Computed values

orthorhombic InS, at 1 GPa by PBEsol => lattice constant a 4.236 Å, lattice constant b 10.71 Å, lattice constant c 3.938 Å, density 5.462 g/cm³, mean distance to the nearest neighbour 2.512 Å, shortest distance from In to its first shell of neighbours 2.512 Å; vs lab value: InS (Pnnm) at ambient pressure: density 5.18 g/cm³; InS (orthorhombic, Pnnm): a = 4.451, b = 10.65, c = 3.946 Å (single crystal, 275 K, single-crystal X-ray diffraction, on the paper's own axes)
ScAl3O6 (space group R3, #146) by PBE => formation energy -3.07 eV per atom
cubic BAs (space group F-43m, #216) by MS2 => formation energy -0.12 eV per atom
In3SbSe3Te3 (space group Cm, #8), on the lattice of Bi3SbSe3Te3 by PBE => theoretical smallest direct gap 0.625 eV
ScAsSe2Te, freestanding sheet by AM05 => theoretical band gap 0.27 eV
Zn2GeSiN4 (space group Pc, #7), -0.5% biaxial strain in the (100) plane by PET-OMat-S (machine-learned potential) => energy relative to the unstrained cell 0.676 meV/atom, mean in-plane stress, positive in tension -2.005 GPa
alpha-PbO2-type SnO2 (space group Pbcn, #60) by optB88-vdW => theoretical band gap 0.83 eV; vs lab value: SnO2 (Pbcn): band gap 3.74 eV (film, optical transmission)
Si5CGe4 (space group R3m, #160), +2% biaxial strain in the (0001) plane by PBEsol => density of states within about 0.2 eV of the Fermi level 0.080 states/eV per atom, energy relative to the unstrained cell 8.752 meV/atom, mean in-plane stress, positive in tension 3.645 GPa
Hf2ZrVO8 (space group Cmmm, #65), -1.2% biaxial strain in the (001) plane by SCAN => magnetic moment 0.08 μB per atom
K2NaAsCl6 (space group Fm-3m, #225) by PBEsol => volume 26.9 Å³ per atom
Ru3SiGe4 (space group P3m1, #156), -2.25% biaxial strain in the (0001) plane, other dimensions held by r2SCAN => density of states within about 0.2 eV of the Fermi level 0.681 states/eV per atom, energy relative to the unstrained cell 15.68 meV/atom, mean in-plane stress, positive in tension -6.371 GPa
VSnSe4, freestanding sheet, +1% uniaxial strain in its plane, at right angles to a shortest lattice vector by PBEsol => density of states within about 0.2 eV of the Fermi level 0.468 states/eV per atom, energy relative to the unstrained cell 0.680 meV/atom, uniaxial stress, positive in tension 0.640 N/m
Y6CoBr10 (space group P-1, #2), -3% uniaxial strain along [100] by PET-OMat-S (machine-learned potential) => volume 32.2 Å³ per atom
GaAs (space group R-3m, #166), on the lattice of GaP by LAK => theoretical smallest direct gap 1.558 eV; vs lab value: unstrained GaAs (zincblende, F-43m): band gap 1.42 eV (300 K, spectroscopic ellipsometry)
Cu2AlGaO4 (space group P-3m1, #164) by PBEsol => shear modulus (Hill average) 70.64 GPa, Young's modulus (Hill average) 186.7 GPa, elastic constant C11 267.8 GPa, elastic constant C12 82.47 GPa, elastic constant C13 102.4 GPa
theta-Al2O3, +3.38% shear strain between [001] and [010] by vdW-DF2 => energy relative to the unstrained cell 1.913 meV/atom, shear stress 1.760 GPa